Simulation summary

RuLiZn2 [P4/mmm, No. 123] / PBEsol / lowest optical phonon frequency at Γ (imaginary shown as negative): 110.4 cm-1 / e-ph resistivity at 300 K (I ∥ ab): 6.231 μΩ-cm / ρ_ph(300 K) along c: 10.72 μΩ-cm / dimensionless electron–phonon coupling λ_el-ph: 0.215 / electronic mean free path at T = 300 K: 15.00 nm
In4SbAs3 [Pm-3m, No. 221] / r²SCAN / electronic DOS in a window of about ±0.2 eV centered on the Fermi energy: 0.580 states/eV per atom
Ca2Sb [P4/nmm, No. 129], keeping the Y2Sb lattice / HISS / theoretical bandgap: 0.00 eV
W2TiSe4Te2 [P3m1] / PBEsol+DMFT / theoretical bandgap: 0.00 eV
LuTaSe4 [P2/c, No. 13] / r²SCAN / enthalpy of formation: -1.23 eV per atom
InGa2As3 [C2221] / PBEsol / enthalpy of formation: -0.27 eV per atom
Ti2MoPt [Fm-3m, No. 225] / SCAN / electronic DOS in a window of about ±0.2 eV centered on the Fermi energy: 0.336 states/eV per atom / average Fermi velocity: 3.401 10⁵ m/s
MgHfZn [P4/nmm, No. 129] / BLYP / cell volume per atom: 19.8 A^3/atom
Mg2STe [P3m1, No. 156], pressurized to 1 GPa / PBEsol (remark: without LO-TO splitting) / highest-frequency Γ mode without LO–TO splitting: 354 cm-1
Al2BP3 [I-4m2, No. 119] / TM / theoretical smallest valence-to-conduction band gap at the same k-point: 1.069 eV
Ru3PdAl4 [Pmmm, No. 47] / PET-MAD-S 1.6 (machine-learned potential) (remark: without LO-TO splitting) / highest-frequency Γ mode without LO–TO splitting: 363 cm-1
SrPdAs [P63/mmc] / r²SCAN / lowest optical phonon frequency at Γ (imaginary shown as negative): 61.96 cm-1
NbTiC2 [Pmmn], on the lattice of ZrTiC2 / r²SCAN+SOC / electronic DOS in a window of about ±0.2 eV centered on the Fermi energy: 0.331 states/eV per atom
MgSnTe2 [P3m1, No. 156] / BEEF-vdW / θ_D from elastic constants: 167.1 K
Sn2AsPS6 [R3] / mBEEF (remark: doubtful: it includes the strain energy of another functional's geometry) / mixing enthalpy with respect to R-3 SnPS3 and R-3 SnAsS3: -1.013 meV per atom
Ag2Al5 [C2/m, No. 12] / rMS-RPBEl / electronic DOS in a window of about ±0.2 eV centered on the Fermi energy: 0.321 states/eV per atom
Cd4ZnS3Se2 [Imm2] / PBEsol (remark: doubtful) / orientationally averaged electronic relative permittivity ε_r,∞: 7.070 / isotropic average of the lattice thermal conductivity tensor at 300 K: 5.025 W/(m K) / directionally averaged lattice thermal conductivity at 300 K without isotope scattering: 5.110 W/(m K) / n_avg (long-wavelength limit, mean over directions): 2.659
PtPdSe4 [P21/c, No. 14] / r²SCAN / theoretical smallest valence-to-conduction band gap at the same k-point: 0.910 eV
η-AuSn4 [Ccce, No. 68], under biaxial strain of +1.6% in the (001) plane / optB88-vdW (remark: without LO-TO splitting) / highest-frequency Γ mode without LO–TO splitting: 122 cm-1
SrLiBi [P-6m2, No. 187] / PBEsol / cell volume per atom: 29.4 A^3/atom
Y2IrSi [Amm2, No. 38], +1% [001] uniaxial strain / AM05 / electronic DOS in a window of about ±0.2 eV centered on the Fermi energy: 0.718 states/eV per atom / average Fermi velocity: 2.979 10⁵ m/s
Pb3SnS4 [C2/m, No. 12], under biaxial strain of -0.75% in the (001) plane / r²SCAN+SOC / energy relative to the unstrained structure: 0.911 meV per atom / mean in-plane normal stress in the tension-positive convention: -0.779 GPa
HfZr2TiO8 [I-42m, No. 121] / HSE06 / a-axis lattice constant: 5.021 Å / lattice parameter c: 10.41 Å / ρ: 6.791 g/cm^3 / mean nearest-neighbour distance: 1.972 Å / d_min(Hf–first shell): 2.187 Å / maximum first-shell Hf–neighbour separation r_max: 2.195 Å
Cu2GaBS4 [I-42m, No. 121] / HSE06 / theoretical smallest valence-to-conduction band gap at the same k-point: 1.894 eV
rhombohedral nickel carbide, -1% [11-20] uniaxial strain / PBEsol / theoretical bandgap: 0.00 eV
HfCuAg [I4mm], on the lattice of HfAuAg / AM05 / electronic DOS in a window of about ±0.2 eV centered on the Fermi energy: 0.563 states/eV per atom / average Fermi velocity: 2.391 10⁵ m/s
YInCu [I4mm] / PET-OMAD-S (machine-learned potential) / enthalpy of formation: -0.27 eV per atom
AuAg [P-6m2] / HSE12s / cell volume per atom: 22.2 A^3/atom
CuC4N3 [Ima2, No. 46] / HSE06+D3 / theoretical bandgap: 4.15 eV
HfNbSn [I4/mmm] / PBEsol / incompressibility: 138 GPa
Sr2BeP2 [Cmc21] / PBEsol / cell volume per atom: 23.8 A^3/atom
nickel monosilicide [Fm-3m, No. 225] / GFN1-xTB (tight binding) / cell volume per atom: 14.5 A^3/atom [experiment: NiSi (Pnma): volume = 12.15 Å³/atom (diffraction)]